1. ZnK₂SiTe₄ in I4̄2m: HSE theoretical band gap 1.70 eV
2. cadmium chloride in R3̄m: HSE theoretical band gap 4.85 eV [lab value: band gap 6.4 eV (single crystal, near-normal-incidence reflectance)]